Calculated properties

At the PBEsol level, InGaO3 in R3c, no. 161 shows a calculated band gap of 1.7 eV. Experimentally, InGaO3 (β-Ga2O3 type, C2/m) has a band gap of 3.3 eV (approximate).

According to PBEsol, titanium aluminide (TiAl) in P4/nmm, no. 129 (ε = +3% along [110], all other strain components zero) has a calculated band gap of 0.0 eV. As measured, unstrained TiAl (P4/mmm) has a band gap of 0 eV (metallic, no gap).

According to SCAN, In3GaAl3P7 in Cm (on the lattice of In3GaAl3As7) has a calculated band gap of 0.9 eV.

According to SCAN, CaMg2As2 in P-3m1 has a calculated band gap of 1.7 eV.